How well do first-principles methods describe NdV2O6(IO3) (Pbcm)?

Volume: lab: 14.00 Å³/atom (100 K, diffraction) | calculated: r2SCAN 14.12 Å³/atom